First-principles data

Task: estimate the HSE06 hybrid DFT result for TiSnS4 [Imma].
Answer: calculated Eg^dir 0.734 eV

Q: What does HSE06 hybrid DFT give for the (110) surface of CdAs2 [Pna21] (9.9 Å film)?
A: The calculated Eg^dir is 1.643 eV.

Q: What does TASK give for the LaLuO₃ (101̄1) surface [R3̄] (d_slab = 9.6 Å) (remark: doubtful)?
A: The calculated Eg^dir is 3.749 eV.
Experiment gives LaLuO3 (Pnma) an optical gap of 5.6 eV (at an unstated temperature, on a single crystal).

Task: estimate the HSE12 result for Tl₂ZrBr₆ [C2/m].
Answer: calculated Eg^dir 4.106 eV and mh* (harmonic average over directions) 1.512 m_e

Task: estimate the HSE12s result for KNO₂ [P2₁/c].
Answer: calculated Eg^dir 5.100 eV

Q: What does GGA-PBEsol give for a (001) film of BiF2Cl (about 14 Å thick (on the ordered crystal's own axes), with H for the outermost F)?
A: The calculated Eg^dir is 2.393 eV.

Q: What does HSE06 hybrid DFT give for BeAg₂SnS₄ [I4̄2m]?
A: The calculated Eg^dir is 1.513 eV and the mh* (harmonic average over directions) is 0.450 m_e.

Task: estimate the HISS+SOC result for the BaAuSbSe₃ (010) surface [P2₁/m] (d_slab = 8.1 Å).
Answer: calculated Eg^dir 1.935 eV

Task: estimate the GGA-PBEsol result for Zr₂N₂O [C2/m].
Answer: calculated Eg^dir 1.812 eV

Task: estimate the r2SCAN meta-GGA result for the Fr₂Se (110) surface [Fm3̄m] (d_slab = 6.0 Å).
Answer: calculated Eg^dir 1.676 eV

Q: What does HSE06 hybrid DFT give for the Rb₂HOBr (010) surface [P2₁/m] (d_slab = 11.0 Å)?
A: The calculated Eg^dir is 4.319 eV.

Task: estimate the LDA+U result for KMnO₄ [Pnma].
Answer: calculated Eg^dir 2.317 eV